First-principles data

We ran r²SCAN+U on KCrF4 in P4/mbm and found that its enthalpy of formation is -3.1 eV/atom.

We ran PBEsol on Ni3RhTh4 in P2_1/m and found that its net spin moment is 0.0 μB/atom.

When Ag2BaSnS4 in I222 is calculated with PBE, the V/N is 26 A^3/atom. Measurements on it find a volume of 24.78 Å³/atom (diffraction).

When Cl5Mn4N in P31m is calculated with r²SCAN+U, the crystal density is 3.19 g/cm^3 and the energy above the convex hull of competing phases is 54 meV/atom.

When P2TiW in Imm2 is calculated with PBE, the crystal density is 8.23 g/cm^3, the energy above the convex hull of competing phases is -28 meV/atom, the cohesive energy of the solid is 6.00 eV/atom and the electronic density of states at the Fermi level N(EF) is 0.09 per eV per atom.

When Fe4HfSc in F-43m (transition: Curie) is calculated with PBE linear response, mean field, the mean-field TC from linear-response exchange parameters is 1143 K.

We ran r2SCAN on Ag3Au2Cd in P-62m and found that its net spin moment is 0.0 μB/atom.

When BeOs3V2 in P-3m1 (no spin) is calculated with r2SCAN, the crystal density is 14.75 g/cm^3, the cohesive energy of the solid is 6.63 eV/atom and the electronic density of states at the Fermi level N(EF) is 0.24 per eV per atom.

We ran r²SCAN+U on Cr2CuO4 in I4_1/amd and found that its calculated Eg^dir is 0.27 eV.

We ran r²SCAN+rVV10 on ordered Mg0.25Cd0.5Zn0.25Po in I-42m and found that its shear modulus is 13 GPa and its Young's modulus is 34 GPa.

We ran r2SCAN on Cs2RbCrO4 in P21 (remark: the magnetic order is undecided) and found that its net spin moment is 0.1 μB/atom.

When Ca3H2Sn in Cmcm is calculated with r2SCAN, the net spin moment is 0.0 μB/atom.